Calculated properties

BaCu2GeS4 (P3_121, no. 152) / RPBE / computed least direct gap: 0.87 eV [lab value: band gap 2.49 eV (UV-vis diffuse reflectance)]
tetragonal CsAuI3 perovskite (I4/mmm), on the r2SCAN+rVV10 structure / LC-ωPBE / computed least direct gap: 4.29 eV [lab value: band gap 1.31 eV]
demicheleite-(Br) (BiSBr) (Pnma) / HSE06 / computed least direct gap: 2.85 eV [lab value: BiSBr (Pnma): smallest direct gap 2.03 eV (film, photothermal deflection spectroscopy)]
PbCl2-type barium diiodide / PBE / computed least direct gap: 3.52 eV
CdSc2S4 (Fd-3m) / B3LYP / computed least direct gap: 2.34 eV [lab value: band gap 2.3 eV (spinel)]
selenium(IV) oxide (P4_2/mbc, no. 135) / LDA / computed least direct gap: 3.69 eV
Pb4FeSb6S14 (P21/c) / revPBE (remark: it relaxed far from the starting structure) / computed least direct gap: 0.44 eV
antimony selenide iodide (Pnma, no. 62) / r2SCAN / computed least direct gap: 1.73 eV
Rb2In2(Te4O10)(TeO3)2 (P-1, no. 2) / PBEsol / computed least direct gap: 3.02 eV
spinel cadmium thioindate, with r2SCAN cell and atomic positions / G0W0 from r2SCAN / computed least direct gap: 2.49 eV [lab value: smallest direct gap 2.62 eV (spinel, 300 K, allowed transition, optical)]
demicheleite-(Cl) (BiSCl) (Pnma) / HSEsol / computed least direct gap: 2.68 eV [lab value: band gap 1.89 eV (SbSI type)]
thorium oxide (Fm-3m, no. 225) / r2SCANh / computed least direct gap: 5.91 eV [lab value: band gap 5.75 eV]